Computed values

crystal	symmetry	method	result	measured
chalcopyrite CuBS₂	-	HSE06	theoretical least direct gap 2.76 eV; theoretical band gap with spin-orbit coupling 2.76 eV	optical gap = 3.61 eV (at an unstated temperature, by diffuse reflectance, on a powder)
Ca11Mn2N10	Cm	HSE06	theoretical least direct gap 1.54 eV	-